Computed values

In<sub>4</sub>AsP<sub>3</sub> [#8]
functional: LDA
remark: doubtful: it includes the strain energy of another functional's geometry
enthalpy of formation: -0.2 eV per atom

Sr<sub>2</sub>SBr<sub>2</sub> [#12]
functional: HSE06+D3
theoretical electronic band gap: 4.7 eV

B2 RuAl [Pm-3m]
functional: r2SCAN
volume per atom: 13 Å³/atom
measured: volume 13.39 Å³/atom (diffraction)

RuO<sub>4</sub> (ruthenium(VIII) oxide) [#121], at 6 GPa
functional: LDA
remark: without LO-TO splitting
highest phonon wavenumber at q = 0 (without LO–TO splitting): 972 cm⁻¹

VNiPt<sub>2</sub> [#123]
functional: optB88-vdW
remark: doubtful: it includes the strain energy of another functional's geometry
enthalpy of formation: -0.4 eV per atom

In3GaPSb3 [R3m]
functional: PET-OMat-S (machine-learned potential)
stiffness matrix element C44: 18.59 GPa
Poisson's ratio (Hill): 0.279
Vickers hardness (empirical model): 3.213 GPa
polycrystalline longitudinal sound velocity: 3.651 km s⁻¹
isotropic aggregate V<sub>S</sub>: 2.022 km s⁻¹
θ<sub>D</sub>^el: 210.5 K

LaBrI<sub>2</sub> [#63], (010) biaxial strain, ε = -3%
functional: HSE06+D3
theoretical minimum direct energy gap: 3.122 eV
total energy per atom referenced to zero strain: 15.15 meV atom⁻¹
mean in-plane stress σ<sub>∥</sub> (positive = tensile): -2.217 GPa

Mg<sub>3</sub>TaN<sub>3</sub> [#63], (100) biaxial strain, ε = -2%
functional: PBEsol
total energy per atom referenced to zero strain: 4.016 meV atom⁻¹
mean in-plane stress σ<sub>∥</sub> (positive = tensile): -2.497 GPa

MgLu<sub>2</sub>CoO<sub>6</sub> [#148]
functional: MS-B86bl
maximum local spin moment: 0.838 Bohr magnetons

InNbO<sub>4</sub> (indium niobate) [#30]
functional: r2SCAN+D3(BJ)
remark: without LO-TO splitting
highest phonon wavenumber at q = 0 (without LO–TO splitting): 842 cm⁻¹
measured: InNbO4 (P2/c): highest zone-centre phonon 817 cm⁻¹ (powder, Raman spectroscopy)

SrPtGe3 [I4mm], at 5 GPa
functional: HSE06
frequency of the lowest Γ-point optical mode (negative values denote imaginary frequencies): 98.07 cm⁻¹

Ti<sub>3</sub>Cu<sub>2</sub>Pd [#123], cell parameters taken from Ti<sub>3</sub>Ir<sub>2</sub>Pd
functional: WC
DOS within ~0.2 eV of E<sub>F</sub>: 1.489 states/eV per atom